Calculated properties

- monoclinic NiCo₂Se₄: LDA (remark: doubtful: it includes the strain energy of another functional's geometry) ΔEf -0.4 eV atom⁻¹
- HgZn₄SeTe₄ (Cm): vdW-DF-cx directionally averaged hole effective mass (harmonic mean) 0.402 mₑ
- Eu2BiSb2 (Immm), +1% uniaxial strain along [010]: PET-OMat-S (machine-learned potential) volume per atom 32 Å³ per atom
- CdZnTe₂ (Pna2₁), under uniaxial strain of -3.6% in the [001] direction: PET-OMat-S (machine-learned potential) E_strain 8.376 meV/atom, uniaxial stress σ (positive in tension) -2.266 GPa
- Mo₆SnGa (P4/mmm): r2SCAN volume per atom 16 Å³ per atom
- chalcopyrite CdGeAs₂, -3.6% equibiaxial strain in (100), other strain components zero: PET-OMat-S (machine-learned potential) E_strain 26.03 meV/atom, mean in-plane stress σ∥ (positive = tensile) -4.786 GPa
- Hf₂Zr₂S₇Se (P3m1), under uniaxial strain of +2% in the [0001] direction, other dimensions fixed: HSE06+D3 mean nearest-neighbor separation 2.556 Å, minimum first-shell distance around Zr 2.542 Å, longest center-to-vertex distance in the Zr coordination polyhedron 2.673 Å
- CaPdBN (P4/nmm), +3% equibiaxial strain in (110), other strain components zero: rMS-RPBEl (remark: doubtful) E_strain 21.39 meV/atom
- Gd₅Ga₂P (Amm2): PBE+U max. atomic spin moment ms 7.070 μ_B
- In3Al2P5 (R3m), -3% biaxial strain in the (11-20) plane, other dimensions held: optPBE-vdW theoretical minimum direct energy gap 1.448 eV; vs observed: In3Al2P5 (alloy, P63mc): band gap 2.23 eV (nanostructure, 300 K, photoluminescence)
- inverse trirutile WV₂O₆, under uniaxial strain of +0.75% in the [100] direction: HSE06 magnetic moment 0.4 μB per atom
- SrScNi2Ga2 (P-3m1), on the lattice of SrScPt2Ga2: r2SCAN (remark: doubtful: a control may not isolate what it is meant to, or may not be quite as described) density of electronic states g(E) within roughly 0.2 eV on either side of the Fermi level 0.582 states/eV per atom, isotropic shear modulus μ (Hill approximation) 31.55 GPa, VRH-averaged elastic modulus E 78.60 GPa, c11 124.2 GPa, c12 38.85 GPa, c13 17.15 GPa